optB86b-vdW run on ordered InAs0.8Sb0.2 [#160] finished: cell volume per atom = 30.3 Å³ per atom
MS1 run on Ti2PdAl3 [#166] finished: total magnetic moment per atom = 0.38 Bohr magnetons per atom
r2SCAN meta-GGA run on MgGeN2 (magnesium germanium nitride) [#122] (remark: without LO-TO splitting) finished: top zone-centre optical mode = 756 cm⁻¹
PBEsol0 run on K3RbMgAs2 [#160] finished: computed Eg (direct) = 1.669 eV
MGGAC run on quaternary Heusler CrFeCoGe [#216] (remark: doubtful) finished: total magnetic moment per atom = 0.70 Bohr magnetons per atom; vs lab value: saturation moment per atom 0.75 μB (polycrystal, 5 K, M(H) in a PPMS)
DFT (PBEsol) run on calcite-type gallium borate, -1.6% uniaxial strain along [0001] finished: cell volume per atom = 8.5 Å³ per atom; vs lab value: unstrained GaBO3 (R-3c): volume 8.53 Å³/atom (100 K, diffraction)
DFT (PBEsol) run on Si3GeO8 [Pmmm] finished: static dielectric constant = 12.0
mTASK run on CsLiHgS2 [#119], on the lattice of CsLiHgSe2 finished: computed band-gap energy = 2.36 eV
r2SCAN meta-GGA run on LaScPS [#160], on the lattice of LaYPS finished: phonon resistivity ρph perpendicular to c at T = 300 K = 25.52 μΩ-cm, e-ph resistivity at 300 K (I ∥ c) = 26.99 μΩ-cm, dimensionless electron–phonon coupling λel-ph = 0.322, average distance an electron travels between collisions at 300 K = 7.242 nm
r2SCAN meta-GGA run on MgCdGe2P4 [I-4] finished: ρ = 3.788 g/cm3, mean nearest-neighbour (NN) spacing = 2.388 Å, a-axis length = 5.759 Å, unit-cell edge length c = 10.73 Å, ⟨d⟩ from the Ge site to its 4 NNs = 2.334 Å
HISS run on Ca2Bi2AlBO8 [#8] (remark: doubtful: it includes the strain energy of another functional's geometry) finished: mixing energy relative to CaBiBO4 and CaBiAlO4 in the C2/m structure = 29.95 meV per atom
r2SCAN meta-GGA run on SrPbF6 (strontium hexafluoroplumbate) [#148] (remark: without LO-TO splitting) finished: top zone-centre optical mode = 520 cm⁻¹
vdW-DF2 run on MgScCo4 [#216] finished: total magnetic moment per atom = 0.77 Bohr magnetons per atom
PBE0 run on ScAlSi2O7 [C2] finished: computed band-gap energy = 7.36 eV
MACE-MPA-0 (machine-learned potential) run on Mn3ZnS2Te2 [#6] (remark: doubtful) finished: cell volume per atom = 26.5 Å³ per atom
r2SCAN0 run on C2INO [P-1], at 2 GPa finished: computed band-gap energy = 3.65 eV
DFT-LDA run on Cd2SiO4 (cadmium orthosilicate) [#121] finished: computed Eg (direct) = 2.353 eV
r2SCAN meta-GGA run on Al2B2P3Sb [#160] (remark: without LO-TO splitting) finished: top zone-centre optical mode = 747 cm⁻¹
vdW-DF run on Sc3PdNi2 [#123] finished: average DOS within approximately ±0.2 eV of the Fermi level = 0.650 states/eV per atom
DFT (PBEsol) run on SrNiCuSi [#186] finished: C33 = 117.4 GPa, C44 = 18.23 GPa, Poisson's ratio νH in the Hill approximation = 0.293, longitudinal wave speed cL in a polycrystal = 4.912 km s⁻¹, transverse wave speed cT in a polycrystalline solid = 2.657 km s⁻¹, θD from elastic constants = 333.9 K
r2SCAN+D3(BJ)-ATM run on K2CdSiO4 [#82] finished: computed band-gap energy = 3.37 eV
r2SCAN meta-GGA run on CsIrSe2 [#166] finished: static dielectric constant = 11.7
r2SCAN meta-GGA run on Sc2CdGa3 [P3m1] finished: c-axis resistivity scaling figure of merit (ρ0λ) = 56.00 10⁻¹⁶ Ω m²
MS2 run on SnTe (tin telluride) [#160] finished: relative energy (rocksalt phase = 0) = 0.00 meV per atom
r2SCAN+SOC run on Hf3TaCN3 [Pmmm] finished: cell volume per atom = 11.5 Å³ per atom
DFT (PBEsol) run on ordered CoPt4Zn0.5Cd0.5 [#139], at 5 GPa finished: average DOS within approximately ±0.4 eV of the Fermi level = 0.819 states/eV per atom, DOS spin polarization near EF = -24.79 %, maximum local spin moment = 1.969 Bohr magnetons
r2SCAN+rVV10 run on Sc2InAl3N6 [#156] finished: formation energy from the elements = -1.39 eV atom⁻¹
DFT (PBEsol) run on Cd2SiSeS3 [P1] finished: cell volume per atom = 23.2 Å³ per atom
r2SCAN+D3(BJ)-ATM run on InGaO3 [#36] finished: computed Eg (direct) = 2.320 eV; vs lab value: InGaO3 (β-Ga2O3 type, C2/m): band gap 3.3 eV (approximate)
DFT (PBEsol) run on CsBaP [P4/nmm] finished: lowest zone-center optical phonon frequency (negative if imaginary) = 22.56 cm⁻¹
DFT (PBEsol) run on BeZn3S2Se2 [Cmm2], -1% biaxial strain in the (001) plane finished: strain energy = 1.236 meV per atom, mean in-plane stress σ∥ (positive = tensile) = -1.036 GPa
r2SCAN+SOC run on BaMg2AgIn [#107] finished: formation energy from the elements = -0.29 eV atom⁻¹